Computed values

| Compound | Space group | System | Theory | Remark | Result | observed |
|---|---|---|---|---|---|---|
| rhombohedral Ba2LaIrO6 | R-3, #148 | +2.4% biaxial strain in the (0001) plane, other dimensions held | DFT (PBE) | - | net magnetization 0.20 μ_B/atom | - |
| Sr6CN2Te | P4/mmm | at 2 GPa | MACE-MPA-0 (machine-learned potential) | - | average volume per atom 25.4 Å3/atom | - |
| orthorhombic NiGe | Pnma | - | SevenNet-l3i5 (machine-learned potential) | - | average volume per atom 13.6 Å3/atom | volume = 13.40 Å³/atom (diffraction) |
| trigonal Te | - | +2% biaxial strain in the (0001) plane | CHGNet 0.3.0 (machine-learned potential) | doubtful: it relaxed to a cell whose proportions differ from the given one's by over 8% | E_strained − E_unstrained 0.645 meV/atom; mean in-plane stress σ∥ (positive = tensile) 0.148 GPa | - |
| PtInSn | F-43m | - | PET-MAD-S 1.6 (machine-learned potential) | - | bulk elastic modulus 85 GPa | - |
| triclinic TiGeSi2N4O2 | P1, #1 | +1.2% uniaxial strain along [010] | DFT (PBEsol) | - | calculated direct gap Eg,dir 2.811 eV | - |
| Li2BiNbO6 | R3 | -1% biaxial strain in the (10-10) plane | MACE-MPA-0+D3(BJ) (machine-learned potential) | - | E_strained − E_unstrained 1.552 meV/atom; mean in-plane stress σ∥ (positive = tensile) -2.223 GPa | - |
| Cu2O | Pn-3m | +3% biaxial strain in the (001) plane | DFT (PBE) | - | lowest optical-branch frequency at the BZ center (negative for an imaginary mode) 61.76 1/cm | - |
| tetragonal CdFe2O4 | I41/amd, #141 | - | PET-OMat-S (machine-learned potential) | doubtful; without LO-TO splitting | maximum zone-center phonon frequency (no LO-TO splitting) 640 1/cm | CdFe2O4 (Fd-3m): highest zone-centre phonon = 644 cm⁻¹ (powder, Raman) |
| monoclinic Cu2SnS3 | Cm, #8 | Imm2 order | DFT (PBEsol) | doubtful: it includes the strain energy of another functional's geometry | configurational energy (Cc ordering taken as zero) -0.397 meV/atom | - |
| trigonal LaLuO3 | P3m1, #156 | -2.4% biaxial strain in the (0001) plane, other dimensions held | DFT (PBE) | without LO-TO splitting | maximum zone-center phonon frequency (no LO-TO splitting) 522 1/cm | - |
| WSeTe | Cm | +0.8% biaxial strain in the (001) plane | rVV10 | - | average volume per atom 24.4 Å3/atom | - |
| hexagonal TiMoS4 | P-6m2, #187 | at 4 GPa | DFT-LDA | - | calculated band gap 0.00 eV | - |
| tetragonal Hf2SnSiO8 | I-4m2, #119 | +1% biaxial strain in the (001) plane | DFT-LDA | - | a 6.698 Å; unit-cell parameter c 6.283 Å; crystal density 7.444 g/cm^3; mean distance to the closest neighbouring atom 1.834 Å; minimum distance from Hf to its nearest neighbors 2.052 Å; distance from Hf to its farthest first-shell neighbor 2.183 Å | - |
| trigonal Mg3SSeTe | P3m1, #156 | - | DFT (PBEsol) | - | bulk elastic modulus 45 GPa | - |
| tetragonal SrSnO3 | I4/mcm, #140 | - | PET-MAD-S 1.6 (machine-learned potential) | - | relative total energy (Pm-3m phase taken as zero) -26.32 meV/atom | - |
| trigonal HfZrSnS6 | P3m1, #156 | at 6 GPa | DFT (PBE) | - | a 4.398 Å; unit-cell parameter c 10.88 Å; crystal density 5.292 g/cm^3; mean distance to the closest neighbouring atom 2.593 Å; minimum distance from Sn to its nearest neighbors 2.785 Å; distance from Sn to its farthest first-shell neighbor 2.803 Å | - |
| trigonal Ru4Ir | P-3m1, #164 | -1.5% uniaxial strain along [0001], other dimensions held | DFT (PBE) | - | mean distance to the closest neighbouring atom 2.633 Å; minimum distance from Ir to its nearest neighbors 2.660 Å; distance from Ir to its farthest first-shell neighbor 2.729 Å | - |
| cubic InPtAgGa | F-43m, #216 | - | optB88-vdW | doubtful | near-Fermi-level density of states (DOS, window half-width ≈ 0.2 eV) 0.233 states/eV per atom | - |
| rhombohedral Al7P4As3 | R3m, #160 | R3m order with 43% unlike pairs | PET-OMAD-S (machine-learned potential) | - | E_form -0.50 eV/atom | - |
| TaNbO5 | Pm | +1% uniaxial strain along [001] | DFT (PBE) | - | calculated band gap 1.96 eV | - |
| orthorhombic SbSI | Pnma, #62 | +2% biaxial strain in the (001) plane | PBE+D3(BJ) | - | distance from Sb to its farthest first-shell neighbor 2.705 Å; out-of-plane strain ε⊥ for the (001) orientation -1.561 % | - |
| Pb6CdZnSe8 | P2/m | - | PET-OMAD-S (machine-learned potential) | without LO-TO splitting | maximum zone-center phonon frequency (no LO-TO splitting) 151 1/cm | - |
| monoclinic W2NbCN2 | Cm, #8 | Cm order with 56% unlike pairs | r2SCAN meta-GGA | - | near-Fermi-level density of states (DOS, window half-width ≈ 0.4 eV) 0.352 states/eV per atom; configurational energy (Pm ordering taken as zero) 0.970 meV/atom | - |